DFT results

| Crystal | Symmetry | System | measured | Functional | Remark | Result |
|---|---|---|---|---|---|---|
| WMo₃CrC₅ | Amm2 | - | - | r2SCAN meta-GGA | - | lattice parameter along the a axis 2.791 angstrom; b-axis lattice constant 2.879 angstrom; unit-cell edge length c 24.81 angstrom |
| Ta10Ge5Si | F222 | V substituting for Ta (4-fold site), 1 in 20 | - | r2SCAN meta-GGA | - | lattice parameter along the a axis 9.292 angstrom; b-axis lattice constant 9.297 angstrom; unit-cell edge length c 12.04 angstrom; average distance from the impurity site to the 4 nearest atoms 2.486 angstrom; volumetric strain based on volume per atom -0.871 % |
| Ag2Al2STe3 | P1 | - | - | DFT (PBEsol) | - | lattice parameter along the a axis 6.081 angstrom; b-axis lattice constant 6.165 angstrom; unit-cell edge length c 7.195 angstrom; calculated density 5.205 g cm⁻³; average nearest-neighbor distance ⟨dNN⟩ 2.472 angstrom; average distance from Ag to its 4 nearest neighbors 2.695 angstrom |
| MgTi | P4/nmm | substitutional Mn on the Mg site, 1 out of 18 | - | r2SCAN meta-GGA | - | lattice parameter along the a axis 2.876 angstrom; unit-cell edge length c 9.330 angstrom; average distance from the impurity site to the 12 nearest atoms 3.048 angstrom; volumetric strain based on volume per atom -0.836 % |
| ScZn₂BiO₆ | R3 | - | - | r2SCAN meta-GGA | - | lattice parameter along the a axis 5.319 angstrom; unit-cell edge length c 14.28 angstrom |
| HfGeO4 | P-421m | Sb substituting for Ge, 1 in 4 | - | r2SCAN meta-GGA | - | lattice parameter along the a axis 4.685 angstrom; unit-cell edge length c 6.243 angstrom; average distance from the impurity site to the 6 nearest atoms 2.091 angstrom; volumetric strain based on volume per atom 4.732 % |
| CaTiNbIr₂ | I-4m2 | substitutional Sc on the Ca site, 1 out of 5 | - | r2SCAN meta-GGA | - | lattice parameter along the a axis 4.350 angstrom; unit-cell edge length c 10.49 angstrom; average distance from the impurity site to the 16 nearest atoms 3.349 angstrom; volumetric strain based on volume per atom -0.904 % |
| Rh2PtNi | P4/mmm | Co substituting for Ni, 1 in 8 | - | r2SCAN meta-GGA | - | lattice parameter along the a axis 3.771 angstrom; unit-cell edge length c 3.801 angstrom; average distance from the impurity site to the 12 nearest atoms 2.670 angstrom; volumetric strain based on volume per atom 0.053 % |
| Sc8Hf2Zr | P-1 | Ta substituting for Sc (next to 2 Hf, 9 Sc and 1 Zr), 1 in 24 | - | r2SCAN meta-GGA | - | lattice parameter along the a axis 4.538 angstrom; b-axis lattice constant 7.216 angstrom; unit-cell edge length c 8.584 angstrom; average distance from the impurity site to the 12 nearest atoms 3.167 angstrom; volumetric strain based on volume per atom -1.252 % |
| DyFe4Cu3O12 | Im-3 | - | a = 7.314 Å (300 K, diffraction) | DFT (PBEsol) | - | lattice parameter along the a axis 7.089 angstrom |
| ordered Sr₀.₅Ca₀.₅Se₂ | P4/nbm | - | - | r2SCAN meta-GGA | - | lattice parameter along the a axis 6.358 angstrom; unit-cell edge length c 7.784 angstrom; calculated density 4.681 g cm⁻³; average nearest-neighbor distance ⟨dNN⟩ 2.652 angstrom; ⟨dNN⟩ for Se 2.402 angstrom |
| AlB2-type magnesium diboride | P6/mmm | substitutional Zr on the Mg site, 6.25% Zr substitution | - | r2SCAN meta-GGA | - | lattice parameter along the a axis 3.075 angstrom; unit-cell edge length c 3.517 angstrom; average distance from the impurity site to the 12 nearest atoms 2.502 angstrom; volumetric strain based on volume per atom 0.669 % |
| PtCuAl | P-3m1 | substitutional Ni on the Pt site, 1 out of 12 | - | r2SCAN meta-GGA | - | lattice parameter along the a axis 4.234 angstrom; unit-cell edge length c 5.221 angstrom; average distance from the impurity site to the 14 nearest atoms 2.764 angstrom; volumetric strain based on volume per atom -0.881 % |
| Mg₄NiO₅ | C2/m | substitutional Fe on the Ni site, 1 out of 5 | - | r2SCAN meta-GGA | - | lattice parameter along the a axis 9.853 angstrom; b-axis lattice constant 2.970 angstrom; unit-cell edge length c 7.278 angstrom; average distance from the impurity site to the 6 nearest atoms 2.139 angstrom; volumetric strain based on volume per atom 0.470 % |
| RhAgF₆ | R-3 | substitutional Pb on the Ag site, 1 out of 4 | - | r2SCAN meta-GGA | - | lattice parameter along the a axis 5.134 angstrom; unit-cell edge length c 14.65 angstrom; average distance from the impurity site to the 6 nearest atoms 2.408 angstrom; volumetric strain based on volume per atom 4.617 % |
| Ga₃AlNP₃ | P3m1 | - | - | r2SCAN meta-GGA | - | lattice parameter along the a axis 3.701 angstrom; unit-cell edge length c 12.17 angstrom |
| Ni3Zn3Ga | R-3m | Hg substituting for Ga, 1 in 4 | - | r2SCAN meta-GGA | - | lattice parameter along the a axis 8.044 angstrom; unit-cell edge length c 4.932 angstrom; average distance from the impurity site to the 6 nearest atoms 2.583 angstrom; volumetric strain based on volume per atom 1.859 % |
| Gd3Au3Bi4 | I-43d | Sb substituting for Bi, 1 in 16 | - | DFT (PBEsol) | - | lattice parameter along the a axis 10.05 angstrom; average distance from the impurity site to the 3 nearest atoms 2.768 angstrom; volumetric strain based on volume per atom -0.392 % |
| Mg₂Rh | I4/mcm | substitutional Cd on the Mg site, 1 out of 16 | - | r2SCAN meta-GGA | - | lattice parameter along the a axis 6.156 angstrom; unit-cell edge length c 5.861 angstrom; average distance from the impurity site to the 4 nearest atoms 2.714 angstrom; volumetric strain based on volume per atom 0.663 % |
| manganese (Mn) | I-43m | - | a = 8.912 Å (α, complex cubic, 298 K) | DFT (PBEsol) | doubtful | lattice parameter along the a axis 8.486 angstrom |
| AuCu3-type UIn₃ | - | - | a = 4.606 Å (AuCu3 type) | DFT (PBEsol) | - | lattice parameter along the a axis 4.558 angstrom |
| CdHg3S4 | Pmn21 | Bi substituting for Cd, 1 in 4 | - | r2SCAN meta-GGA | - | lattice parameter along the a axis 8.477 angstrom; b-axis lattice constant 7.339 angstrom; unit-cell edge length c 6.857 angstrom; average distance from the impurity site to the 4 nearest atoms 2.727 angstrom; volumetric strain based on volume per atom 2.577 % |
| phenacite-type germanium nitride | - | substitutional Sc on the Ge site, 1 out of 12 | - | r2SCAN meta-GGA | - | lattice parameter along the a axis 8.107 angstrom; unit-cell edge length c 3.101 angstrom; average distance from the impurity site to the 4 nearest atoms 2.009 angstrom; volumetric strain based on volume per atom 3.150 % |
| HgZn₆Te₇ | P1 | substitutional As on the Te site (site 1 of 7), 1 out of 14 | - | r2SCAN meta-GGA | - | lattice parameter along the a axis 4.310 angstrom; b-axis lattice constant 7.512 angstrom; unit-cell edge length c 13.12 angstrom; average distance from the impurity site to the 4 nearest atoms 2.492 angstrom; volumetric strain based on volume per atom -1.887 % |